Calculated properties

Crystal	Symmetry	System	experimental value	Functional	Remark	Magnetic moment [μB per atom]
GaZnV	P6$_3$/mmc, no. 194	under an applied pressure of 1.5 GPa	-	HSE06	-	0.8
RhCdF$_6$	P-31c, no. 163	-	-	HSE06	-	0.1
SnMn$_3$	Pm-3m, no. 221	-	-	PBEsol	not the ground state	1.5
GaFeMnV	P-43m, no. 215	-	GaFeMnV (alloy, disordered L2_1-type Heusler, Fe/Mn mixed 50:50, Fm-3m): saturation moment per atom 0.23 μB (5 K, isothermal magnetization)	TPSS	doubtful: the result may owe much to the strain of another method's geometry	0.3
V2CrS4Se2	P3m1	+2.25% biaxial strain in the (0001) plane, other dimensions held	-	r2SCAN+rVV10	-	0.4
Pd$_3$Pt$_2$CoMn$_2$	Amm2, no. 38	under an applied pressure of 10 GPa	-	r²SCAN	-	1.4
VTiZr$_2$S$_8$	P-3m1, no. 164	under an applied pressure of 4 GPa	-	r2SCAN+D3(BJ)	-	0.1
UCo3	R-3m	+4.5% biaxial strain in the (0001) plane, other dimensions held	-	LDA	-	0.0
Mn$_2$TiSe$_6$	P-3m1, no. 164	-	-	rMS-RPBEl	-	0.7
In$_3$Ni$_2$Mn	P4/mmm, no. 123	under an applied pressure of 3 GPa	-	PBEsol	-	0.0
MnPtSe4	C2/m	-	-	LAK	-	0.5
Pt$_2$CoMo	Pmm2, no. 25	parallel spin alignment	-	HISS	-	0.6